Computed values

- ordered Ga₀.₇₅Al₀.₂₅As (R3m, No. 160), under uniaxial strain of -1% in the [11̄00] direction: PBEsol lattice constant a 3.979 Å, lattice constant c 39.29 Å, density 4.924 g/cm³, mean distance to the nearest neighbour 2.442 Å, shortest distance from Ga to its first shell of neighbours 2.441 Å, longest distance from Ga to its first shell of neighbours 2.454 Å
- CuNa₂F₄ (P2₁/c, No. 14), biaxially strained by -0.75% in the (100) plane: PBEsol net magnetic moment 0.14 μB/atom
- ZrTiO4 (I-4m2), +1% biaxial strain in the (001) plane: HSE06 calculated band gap 3.73 eV; vs experiment: unstrained ZrTiO4 (alloy, Pbcn): band gap 3.65 eV (diffuse reflectance at room temperature)
- NiRuCo (P3m1, No. 156): vdW-DF-cx density of states within about 0.4 eV of the Fermi level 1.419 states/eV per atom, largest spin moment on one atom 1.394 μB
- ordered In₀.₅Ga₀.₅S (P6₃mc, No. 186): rVV10 elastic constant C13 13.12 GPa, elastic constant C33 42.61 GPa, elastic constant C44 9.07 GPa, Poisson's ratio (Hill average) 0.275
- HfZr5N6 (P-6m2): PET-MAD-S 1.6 (machine-learned potential) volume 11.9 Å³/atom
- ordered Hf₁.₅Zr₀.₅N (Amm2, No. 38): PBE longest distance from N to its first shell of neighbours 2.282 Å
- ZnFe₆Si (P2/m, No. 10): LDA net magnetic moment 1.65 μB/atom
- BiYSbO₄Br (I4/mmm, No. 139), biaxially strained by +0.75% in the (001) plane: PET-OMat-S (machine-learned potential) lowest optical phonon at the zone centre (negative if imaginary) 56.14 cm⁻¹
- VN (Fm-3m), on the lattice of NbN: PBE density of states within about 0.2 eV of the Fermi level 1.306 states/eV per atom, spin polarisation near the Fermi level 56.75 %, largest spin moment on one atom 1.089 μB
- ordered InSe₀.₈₇₅S₀.₁₂₅ (P3m1, No. 156), +0.75% shear deformation between [112̄0] and [0001]: MACE-MPA-0+D3(BJ) (machine-learned potential) (remark: doubtful) energy relative to the unstrained cell 0.049 meV/atom, shear stress 0.072 GPa
- ordered NbSe₁.₅S₀.₅, 2D sheet, biaxially strained in plane by +0.75%: r2SCAN density of states within about 0.2 eV of the Fermi level 0.731 states/eV per atom
- ZrTaNb2N4 (R-3m): SCAN (remark: doubtful: it includes the strain energy of another functional's geometry) formation energy -1.30 eV/atom
- hexagonal silver oxide (P3̄m1, No. 164): PBEsol volume 13.7 Å³/atom; vs experiment: Ag2O (Pn-3m): volume 17.50 Å³/atom (diffraction)
- BiSbSe₃ (C2, No. 5): r2SCAN mean electron effective mass 0.32 m_e
- spinel MgIn2O4 (Fd-3m): PBEsol mean distance to the nearest neighbour 2.076 Å, lattice constant a 8.947 Å, mean distance from the In site to its 6 nearest neighbours 2.183 Å; vs experiment: a = 8.83 Å (H1_1 (spinel type), diffraction)
- chalcopyrite silver aluminum selenide, biaxially strained by +3% in the (110) plane: PBE+D3(BJ) lowest optical phonon at the zone centre (negative if imaginary) 24.63 cm⁻¹
- Ti₄CN₂ (I4/mmm, No. 139): vdW-DF-cx density of states within about 0.2 eV of the Fermi level 0.601 states/eV per atom
- BiSbS₃ (Immm, No. 71): r2SCAN volume 25.4 Å³/atom
- MgTiO₃ (magnesium titanate) (I4/mcm, No. 140): SevenNet-0 (machine-learned potential) (remark: without LO-TO splitting) highest zone-center phonon frequency 860 cm-1; vs experiment: MgTiO3 (R-3): highest zone-centre phonon 714 cm⁻¹ (powder, 293 K, Raman spectroscopy)
- AuInSb₂ (P3m1, No. 156): PET-MAD-S 1.6 (machine-learned potential) bulk modulus 51 GPa
- orthorhombic germanium telluride: HSE06 calculated band gap 0.66 eV; vs experiment: GeTe (amorphous): optical gap 0.5 eV (300 K, photon energy where absorption coefficient is 100 cm-1, optical absorption)
- WSnO₅ (Cc, No. 9), -3% strain along the [010] axis, no transverse cell relaxation: TPSS (remark: doubtful) hole mass (harmonic mean over directions) 7.229 m_e
- ordered Mg₀.₅Zn₀.₅S (Cm, No. 8): r2SCAN calculated band gap 3.44 eV